Simulation summary

[PBEsol] NiFe2 (space group No. 225): lowest optical phonon at the zone centre (negative if imaginary) = 199.3 cm⁻¹
[PBE] Ir2B3 (space group No. 12): volume = 10 Å³/atom
[PBE] Sn2Pb3Si3 (space group No. 6), (001)-plane biaxial strain: -1.6%: longest distance from Si to its first shell of neighbours = 2.770 Å, strain normal to the (001) plane = 1.598 %
[revPBE+D3(BJ)] ordered Mg0.5Zn0.5O (space group No. 65): calculated smallest direct gap = 2.211 eV; vs experimental value: Mg0.5Zn0.5O (alloy, P63mc): band gap 4.5 eV (film)